First-principles data

Compound & Symmetry & Case & Theory & Result & measured \\
\hline
cubic yttrium oxide fluoride & F$\bar{4}$3m & - & DFT (PBEsol) & formation energy -3.91 eV/atom & YOF (R-3m): formation enthalpy -1235 kJ/mol, or -4.266 eV/atom (powder, 298 K, oxide melt drop solution calorimetry) \\
Sn$_2$GeSiO$_8$ & Imm2 & -2.4% (001) biaxial strain & DFT (r2SCAN) & theoretical electronic band gap 2.20 eV & - \\
NbSe$_2$ (niobium(IV) selenide) & - & 2D sheet & DFT (r2SCAN) & DOS within ~0.2 eV of E$_F$ 0.669 states/eV per atom & - \\
BaNi$_2$PbSi & I4mm & - & DFT (PBE) & DOS within ~0.2 eV of E$_F$ 0.660 states/eV per atom & - \\